Calculated properties

| Formula | Space group | System | measured | Method | Remark | Result |
|---|---|---|---|---|---|---|
| LiPt7 | Fm-3m | - | - | PBE+SOC | - | density of states within about 0.2 eV of the Fermi level 1.113 states/eV per atom |
| L12 LuAl3 | - | - | - | revPBE | - | density of states within about 0.2 eV of the Fermi level 0.312 states/eV per atom |
| ScIn3 | Pm-3m | on the lattice of LaIn3 | - | DFT (LDA) | doubtful | density of states within about 0.2 eV of the Fermi level 0.527 states/eV per atom |
| ε-TiH2 | I4/mmm | +2.25% shear strain between [001] and [110] | - | DFT-PBEsol | - | density of states within about 0.2 eV of the Fermi level 0.371 states/eV per atom; mean Fermi velocity 2.496 10⁵ m/s; Drude plasma energy (mean over directions) 3.137 eV; resistivity times mean free path, ρλ (mean over directions) 15.66 10⁻¹⁶ Ω m²; energy relative to the unstrained cell 0.165 meV/atom; shear stress 0.441 GPa |
| β1-Ni3Si | - | -2.4% uniaxial strain along [110], other dimensions held | - | DFT-PBEsol | doubtful | density of states within about 0.2 eV of the Fermi level 0.440 states/eV per atom |
| perovskite-type LaRh3B | - | - | - | DFT-PBEsol | - | density of states within about 0.2 eV of the Fermi level 0.725 states/eV per atom; shear modulus (Hill average) 71.92 GPa; Young's modulus (Hill average) 191.2 GPa; elastic constant C11 326.7 GPa; elastic constant C12 116.3 GPa; elastic constant C44 55.51 GPa |
| fluorite-type LaH2 | Fm-3m | - | LaH2 (Fm-3m): plasma energy 3.88 eV (film, ellipsometry) | DFT-r2SCAN | - | density of states within about 0.2 eV of the Fermi level 0.304 states/eV per atom; mean Fermi velocity 5.342 10⁵ m/s; Drude plasma energy (mean over directions) 3.970 eV; resistivity times mean free path, ρλ (mean over directions) 17.36 10⁻¹⁶ Ω m² |
| fcc Ca | Fm-3m | - | - | WC | doubtful: the average over energy may be far from the value at the Fermi level itself, and can even change the other way | density of states within about 0.2 eV of the Fermi level 1.292 states/eV per atom |
| AlB2-type YB2 | P6/mmm | +1.5% biaxial strain in the (10-10) plane, other dimensions held | - | DFT-PBEsol | - | density of states within about 0.2 eV of the Fermi level 0.337 states/eV per atom; mean Fermi velocity 5.988 10⁵ m/s; Drude plasma energy (mean over directions) 5.220 eV; resistivity times mean free path, ρλ (mean over directions) 11.36 10⁻¹⁶ Ω m²; energy relative to the unstrained cell 7.307 meV/atom; mean in-plane stress, positive in tension 6.309 GPa |
| TaVC2 | P-6m2 | - | - | DFT-PBE | - | density of states within about 0.2 eV of the Fermi level 0.584 states/eV per atom; mean Fermi velocity 4.336 10⁵ m/s |
| WTaC2 | Pmm2 | - | - | DFT-PBE | - | density of states within about 0.2 eV of the Fermi level 0.608 states/eV per atom; mean Fermi velocity 3.660 10⁵ m/s |
| rock-salt SnAs | Fm-3m | -1% uniaxial strain along [001] | - | DFT-PBE | - | density of states within about 0.2 eV of the Fermi level 0.328 states/eV per atom; mean Fermi velocity 14.53 10⁵ m/s; energy relative to the unstrained cell 1.238 meV/atom; uniaxial stress, positive in tension -1.571 GPa |
| CsCl-type LaHg | Pm-3m | - | - | rSCAN | - | density of states within about 0.2 eV of the Fermi level 1.375 states/eV per atom; mean Fermi velocity 3.229 10⁵ m/s |
| CsCl-type PdMg | Pm-3m | - | - | DFT (LDA) | - | density of states within about 0.2 eV of the Fermi level 0.427 states/eV per atom; Drude plasma energy (mean over directions) 7.629 eV; resistivity times mean free path, ρλ (mean over directions) 8.011 10⁻¹⁶ Ω m² |
| B2 MgY | Pm-3m | - | - | DFT-PBEsol | - | density of states within about 0.2 eV of the Fermi level 1.240 states/eV per atom; mean Fermi velocity 2.918 10⁵ m/s; Drude plasma energy (mean over directions) 3.785 eV; resistivity times mean free path, ρλ (mean over directions) 11.25 10⁻¹⁶ Ω m² |
| YB6 | Pm-3m | on the lattice of LaB6 | - | AM05 | - | density of states within about 0.2 eV of the Fermi level 0.125 states/eV per atom |
| IrCuAl2 | P4/mmm | on the lattice of NiCuAl2 | - | DFT-PBE | - | density of states within about 0.2 eV of the Fermi level 0.251 states/eV per atom; mean Fermi velocity 7.516 10⁵ m/s |
| WMoB | P3m1 | on the lattice of WMoC | - | DFT-r2SCAN | - | density of states within about 0.2 eV of the Fermi level 0.363 states/eV per atom; mean Fermi velocity 6.293 10⁵ m/s; Drude plasma energy (mean over directions) 5.720 eV; Drude plasma energy (in the basal plane) 5.189 eV; Drude plasma energy (along c) 6.657 eV; resistivity times mean free path, ρλ (mean over directions) 10.20 10⁻¹⁶ Ω m² |
| TiNbMoAl5 | P4/mmm | - | - | DFT (LDA) | - | density of states within about 0.2 eV of the Fermi level 0.608 states/eV per atom |
| TiAg | P4/nmm | on the lattice of TiCd | - | DFT-r2SCAN | - | density of states within about 0.2 eV of the Fermi level 0.760 states/eV per atom; Drude plasma energy (mean over directions) 4.303 eV; Drude plasma energy (in the basal plane) 4.612 eV; Drude plasma energy (along c) 3.608 eV; resistivity times mean free path, ρλ (mean over directions) 13.94 10⁻¹⁶ Ω m²; resistivity times mean free path, ρλ (in the basal plane) 13.96 10⁻¹⁶ Ω m² |
| NbRuPtCu | P4mm | - | - | DFT (LDA) | - | density of states within about 0.2 eV of the Fermi level 0.341 states/eV per atom; mean Fermi velocity 3.453 10⁵ m/s |
| WIr2Ti | P4/mmm | - | - | DFT (LDA) | - | density of states within about 0.2 eV of the Fermi level 0.844 states/eV per atom; mean Fermi velocity 4.182 10⁵ m/s |
| NiCuSn | I4mm | - | - | DFT-PBE | - | density of states within about 0.2 eV of the Fermi level 0.383 states/eV per atom; mean Fermi velocity 7.255 10⁵ m/s |
| L12 LaPd3 | - | -2.4% biaxial strain in the (001) plane | - | DFT-PBEsol | - | density of states within about 0.2 eV of the Fermi level 0.252 states/eV per atom; mean Fermi velocity 7.125 10⁵ m/s; Drude plasma energy (mean over directions) 4.625 eV; Drude plasma energy (in the basal plane) 4.580 eV; Drude plasma energy (along c) 4.712 eV; resistivity times mean free path, ρλ (mean over directions) 18.50 10⁻¹⁶ Ω m² |